{"formula": "KSe2V", "sg": "Immm", "xc": "r2SCAN+rVV10", "largest atomic moment [μB]": 1.45, "magnetisation [T]": 0.00, "lead of parallel spins over the best other order [meV per magnetic atom]": -76}
{"formula": "Na2O12P4Pb", "sg": "Cmme", "xc": "DFT-r2SCAN", "volume [Å³/atom]": 13.3}
{"formula": "N3ReSr", "sg": "C2/c", "xc": "DFT-PBE", "density [g/cm³]": 6.00, "energy above competing phases [meV/atom]": -114, "cohesive energy [eV/atom]": 5.59}
{"formula": "Co2Sc7Te2", "sg": "Imm2", "case": "spin polarisation off", "xc": "DFT-r2SCAN", "density [g/cm³]": 4.88, "cohesive energy [eV/atom]": 4.42, "states at Fermi level [per eV per atom]": 0.765}
{"formula": "β-CrHO2", "sg": "Pmn21", "measured": "CrHO2 (bracewellite, Pnma): density = 4.286 g/cm³ (calculated from X-ray cell)", "xc": "DFT-PBEsol", "density [g/cm³]": 4.68}
{"formula": "BeCN2", "sg": "I-4m2", "xc": "DFT-r2SCAN", "density [g/cm³]": 2.15, "energy above competing phases [meV/atom]": -25, "cohesive energy [eV/atom]": 5.79}
{"formula": "NiTcO3", "sg": "R-3", "xc": "r2SCAN+U", "remark": "the magnetic order is undecided", "largest atomic moment [μB]": 1.64, "magnetisation [T]": 0.00, "lead of parallel spins over the best other order [meV per magnetic atom]": -175}
{"formula": "CaO3Sr2", "sg": "C2/c", "xc": "DFT-r2SCAN", "net moment [μB/atom]": 0.00}
{"formula": "O6PaTl2U", "sg": "Fm-3m", "xc": "r2SCAN+U", "calculated band gap [eV]": 2.44}
{"formula": "B3PS3", "sg": "C2221", "xc": "DFT-HSE06", "calculated least direct gap [eV]": 2.08}
{"formula": "Au4Hg2Sm", "sg": "I4/mmm", "xc": "DFT-r2SCAN", "remark": "4f moments left out", "net moment [μB/atom]": 0.00}
{"formula": "GaRbSe2", "sg": "I-42d", "case": "start: r²SCAN", "xc": "G0W0 from r2SCAN", "least direct gap by G0W0 from r2SCAN [eV]": 3.21, "excess of the least direct gap over the band gap by G0W0 from r2SCAN [eV]": 0.00}
{"formula": "Eu2HO2", "sg": "R3m", "xc": "DFT-PBE", "largest atomic moment [μB]": 6.61, "magnetisation [T]": 2.09, "size of the spin polarisation at Fermi level [%]": 89, "lead of parallel spins over the best other order [meV per magnetic atom]": 1}
{"formula": "CI2Sc2", "sg": "R-3m", "xc": "DFT-HSE06", "calculated band gap [eV]": 0.76}
{"formula": "RbNiBr3", "sg": "Pm-3m", "measured": "RbNiBr3 (P63/mmc): volume = 28.40 Å³/atom (diffraction)", "xc": "r2SCAN+rVV10", "volume [Å³/atom]": 26.5}
{"formula": "CuNa3O8P2", "sg": "C2/m", "xc": "DFT-r2SCAN", "volume [Å³/atom]": 11.1}
{"formula": "La3RuSn6", "sg": "Cmcm", "xc": "DFT-r2SCAN", "energy of formation [eV/atom]": -0.70}
{"formula": "Gd4Ir3", "sg": "I-43d", "xc": "DFT-PBE", "volume [Å³/atom]": 23.2}
{"formula": "AuCu3O12Y4", "sg": "Pm", "xc": "DFT-r2SCAN", "net moment [μB/atom]": 0.00}
{"formula": "HLiSe", "sg": "R-3", "xc": "DFT-PBE", "density [g/cm³]": 2.07, "energy above competing phases [meV/atom]": 33, "cohesive energy [eV/atom]": 2.78}
{"formula": "Sc3TlC", "sg": "Pm-3m", "xc": "DFT-PBE", "volume [Å³/atom]": 18.9}
{"formula": "O8PbSr2V2", "sg": "R3m", "xc": "DFT-r2SCAN", "net moment [μB/atom]": 0.00}
{"formula": "CoGa8V", "sg": "Pm-3m", "xc": "DFT-r2SCAN", "lowest plasma frequency of any direction [eV]": 4.06, "highest plasma frequency of any direction [eV]": 4.06, "root-mean-square Fermi velocity [10⁵ m/s]": 7.01, "resistivity times mean free path [10⁻¹⁶ Ω m²]": 21.1, "resistivity times mean free path, along the best axis [10⁻¹⁶ Ω m²]": 21.1, "resistivity times mean free path, along the worst axis [10⁻¹⁶ Ω m²]": 21.1}
{"formula": "BiHfKO6Pt", "sg": "R3", "xc": "r2SCAN+rVV10", "energy of formation [eV/atom]": -1.96}